When ZnGeTeO₆ in #149 is calculated with HSE, the theoretical electronic band gap is 3.9 eV.
When CsSi₈H in #11 is calculated with HSE, the theoretical electronic band gap is 0.9 eV.
When Sc₄In₄N in #123 is calculated with r²SCAN, the theoretical electronic band gap is 0.0 eV.
We ran r²SCAN on Ag₂SiO₃ in #19 and found that its theoretical electronic band gap is 0.8 eV.
We ran HSE on SrCaB₁₂O₈N₈ in #5 and found that its theoretical electronic band gap is 6.1 eV.
We ran r²SCAN on ScTi₃B₆C in #160 and found that its theoretical electronic band gap is 0.0 eV.
When CsGaSCl₂ in #62 is calculated with HSE, the theoretical electronic band gap is 4.8 eV.
When BaCa(O2)2 in P-1 is calculated with an optimally tuned hybrid with spin-orbit coupling, the theoretical electronic band gap is 6.3 eV.
We ran HSE on GeSiB₂As₄O₁₃ in #1 and found that its theoretical electronic band gap is 5.8 eV.
When V₅WSi₂ in #81 is calculated with r²SCAN, the theoretical electronic band gap is 0.0 eV.
We ran DD-r2SCANH with spin-orbit coupling on NaB3Se5 in Pna21 and found that its theoretical electronic band gap is 3.8 eV.
We ran r2SCAN+rVV10 on beta-GeS₂ and found that its theoretical electronic band gap is 2.7 eV. In experiments on GeS2 (amorphous), the optical gap is 3.07 eV (298 K, Tauc gap).
When Mg₂MoB₆ in #191 is calculated with r²SCAN, the theoretical electronic band gap is 0.0 eV.
We ran r²SCAN on Li₂AuTaTe₄ in #28 and found that its theoretical electronic band gap is 1.4 eV.
We ran r2SCAN+U on TiNbO₃N in #38 and found that its theoretical electronic band gap is 1.8 eV.
When Mg₂Sn₂As₃P in #5 is calculated with HSE, the theoretical electronic band gap is 1.5 eV.
We ran HSE on KErO2 in R-3m (remark: 4f levels left out) and found that its theoretical electronic band gap is 5.6 eV.
We ran DD-RSH-CAM with spin-orbit coupling on W₃MoS₈ in #187 and found that its theoretical electronic band gap is 1.4 eV. In the lab, Mo0.25W0.75S2 (alloy, P63/mmc) shows a band gap of 2.27 eV (1 layer, 300 K, scanning tunnelling spectroscopy).
When Sc₂PoS₂ in #71 is calculated with HSE, the theoretical electronic band gap is 1.1 eV.
When β-SrBr2 in Fm-3m is calculated with HSE, the theoretical electronic band gap is 5.3 eV.
We ran HSE on CdZnSb₂ in #19 and found that its theoretical electronic band gap is 0.5 eV.
When CNOF₅ in #1 is calculated with HSE, the theoretical electronic band gap is 5.2 eV.
We ran HSE on 3R-CuFeO₂ and found that its theoretical electronic band gap is 1.9 eV. As measured, it has an optical gap of 1.47 eV (at an unstated temperature).
When Ra₄ZrTi₂SnO₁₂ in #166 is calculated with HSE, the theoretical electronic band gap is 4.3 eV.